Computed values

According to PBEsol, a neutral K vacancy (next to 4 Ag, 4 Se and 1 Te) in K2Ag2SeTe (P4mm) (24-atom cell) has an average displacement of first-nearest-neighbor atoms away from the defect site of -0.064 Å and a max. displacement of host atoms of 0.179 Å. At the r2SCAN+SOC level, the (100) surface of PbSiGe2 (Pmn21) (8.4 Å film) shows an E_vac − E_CBM of 4.48 eV. According to PBE, CrB-type SrSi (Cmcm) has a mean atomic volume of 27.8 Å³ per atom. Experiment gives it a volume of 27.64 Å³/atom (diffraction). At the HSE06 level, a two-dimensional (2D) nanosheet of CdI2-type SnSe2 (2-layer slab) shows a calculated band-gap energy of 1.28 eV. Measurements on bulk SnSe2 (P-3m1) find a band gap of 1.0 eV. At the MACE-MPA-0 (machine-learned potential) level, V2MoWO8 (P1) shows a compression modulus of 185 GPa. At the vdW-DF-C09 level, the PtTe(11-20) surface (#166) (5.9 Å thick layer) shows a density of states N(E) averaged over approximately EF ± 0.2 eV of 0.636 states/eV per atom. At the LDA level, Sb substituting for Te (site 1 of 3) in TiMoSeTe3 (P3m1) (1 in 12) shows a density of states N(E) averaged over approximately EF ± 0.4 eV of 0.490 states/eV per atom. According to r2SCAN+D3(BJ), neutral Se on the Te site (SeTe) (site 3 of 3) in Mo4S4SeTe3 (#6) (24-atom supercell) has an average displacement of first-nearest-neighbor atoms away from the defect site of -0.043 Å and a max. displacement of host atoms of 0.049 Å. At the PBEsol level, the (11-20) surface of rhombohedral Bi (R-3m) (9.1 Å film) shows a work function φ of 4.04 eV. In experiments on Bi (R-3m), the work function is 4.22 eV (relatively uncertain, photoemission). According to vdW-DF-cx, C40 TaSi2 (#181) (remark: doubtful: it includes the strain energy of another functional's geometry) has a formation enthalpy of -0.52 eV per atom. As measured, TaSi2 (P6422) has a formation enthalpy of -0.401 eV/atom (298.15 K). At the PBEsol level, the TaW2Mo(001) surface (#15) (9.0 Å thick layer) shows an average nearest-neighbor distance of 2.677 Å, a film thickness t from the outermost nuclear positions of 6.796 Å and a smallest interatomic separation of 2.648 Å. At the PBE0@PBE level, the scheelite-type ZrGeO4(001) surface (10.5 Å thick layer) shows a calculated min. direct gap of 6.743 eV. According to PBEsol, N substituting for O (site 1 of 3) in Ta2O5 (Cmmm) (5% N) has a net spin magnetic moment per cell of 1 μ_B and a largest single-site spin moment (m_max) of 0.496 μ_B. According to PBEsol, the Co2GeSi(001) surface (#4) (9.1 Å thick layer) (remark: doubtful: it includes the strain energy of another functional's geometry) has a surface formation energy of 2.24 J/m2. According to PBEsol, a neutral Si-site vacancy (VSi) (site 1 of 2) in Ge2Si (#156) (24-atom supercell) has a calculated energy of the lowest unoccupied state relative to the highest occupied state of 0.000 eV. At the PBEsol level, the (100) surface of TaNbN2 (Imm2) (8.8 Å film) shows a work function φ of 4.32 eV. According to LDA, the (110) surface of zinc-blende CdS (F-43m) (12.6 Å film) has an E_vac − E_CBM of 4.44 eV. In the lab, CdS (P63mc) shows an electron affinity of 4.5 eV (approximate value). At the LDA level, In6Se5S (#8) shows a me* of 0.07 m_0. According to r2SCAN, the In2GaNAs2(100) surface (#44) (5.9 Å thick layer) (remark: doubtful: it includes the strain energy of another functional's geometry) has a surface formation energy of 0.54 J/m2. According to LDA, luzonite-type InGa3P4 (remark: doubtful: it includes the strain energy of another functional's geometry) has a ΔE_mix vs. F-43m GaP and F-43m InP of 21.14 meV atom⁻¹. At the PET-OMat-S+D3(BJ) (machine-learned potential) level, CaBe2As2 (#164) shows a mean atomic volume of 17.1 Å³ per atom. According to LDA, substitutional Sb on the Te site (SbTe) (site 2 of 4) in WMo3Se4Te4 (#156) (1 out of 12) (remark: doubtful) has a net spin magnetic moment per cell of 0.492 μ_B and a largest single-site spin moment (m_max) of 0.098 μ_B. According to LDA, the In2CS(11-20) surface (#160) (7.7 Å thick layer) has an E_vac − E_VBM of 5.16 eV. At the PBEsol level, the (11-20) surface of hexagonal FeTe (P63/mmc) (6.0 Å film) shows an average nearest-neighbor distance of 2.509 Å, a film thickness t from the outermost nuclear positions of 4.149 Å and a smallest interatomic separation of 2.482 Å.